Q: What does DFT-HSE06 give for Ba₂Mg₆Si₂Ge [Ima2] (remark: doubtful: it includes the strain energy of another functional's geometry)?
A: The formation energy from the elements is -0.30 eV per atom.

Task: estimate the B3PW91 result for stannite-type CZSiS.
Answer: calculated E_gap 2.87 eV
Experimentally, Cu2ZnSiS4 (orthorhombic wurtz-stannite, Pmn21) has an optical gap of 3.25 eV (optical band edge).

Task: estimate the r2SCAN+D3(BJ) result for TaPtSe₄ [P2/m].
Answer: calculated E_gap 0.00 eV

Q: What does DFT-r2SCAN give for TmMg₃ [Pm3̄m]?
A: The formation energy from the elements is 0.05 eV per atom.

Task: estimate the PET-OMat-S (machine-learned potential) result for AgAu₇CuSn₂ [Cm] (-2.25% uniaxial strain along [100], other dimensions held).
Answer: energy difference ΔE with respect to the unstrained lattice 3.820 meV/atom and longitudinal stress in uniaxial tension (+) or compression (−) -2.941 GPa

Task: estimate the HSE06+D3 result for CB₄Cl₆O [R3m] (at 1 GPa).
Answer: calculated lowest direct bandgap 5.410 eV

Task: estimate the DFT-PBEsol result for Li3TaO4 [I-43m].
Answer: V/N 9.3 A^3/atom
In the lab, Li3TaO4 (C2/c) shows a volume of 9.43 Å³/atom (293 K, diffraction).

Task: estimate the rVV10 result for ordered TaSe₀.₇₅S₁.₂₅ [Cm] (Cm order with 50% unlike pairs).
Answer: DOS within ~0.4 eV of EF 0.484 states/eV per atom and E − E(Cm order, 58% unlike pairs) 1.429 meV/atom